{"compound": "LuCl3", "space_group": "P63/m", "method": "HSE06", "calculated bandgap energy [eV]": 5.20}
{"compound": "rhombohedral SrSnTi2O6", "space_group": "R3", "system": "at 4 GPa", "method": "TM", "calculated bandgap energy [eV]": 1.97}
{"compound": "ε-iron monosilicide", "system": "+3% uniaxial strain along [110]", "method": "LDA", "remark": "doubtful: the gap is so narrow that the bands may be crossed or inverted", "calculated bandgap energy [eV]": 0.08, "expt.": "unstrained FeSi (cubic, P213): band gap = 0.06 eV (single crystal, electrical resistivity)"}
{"compound": "monoclinic sodium aurate", "space_group": "C2/m", "method": "HSE06", "calculated bandgap energy [eV]": 2.97}